{"formula": "FeCoNi", "sg": "P3m1", "case": "+1.5% biaxial strain in the (0001) plane", "xc": "DFT (r2SCAN)", "total magnetic moment per atom [μB per atom]": 1.8, "experiment": "unstrained Fe0.333Co0.333Ni0.333 (alloy, Fm-3m): saturation moment per atom = 1.702 μB (5 K, SQUID magnetometry)"}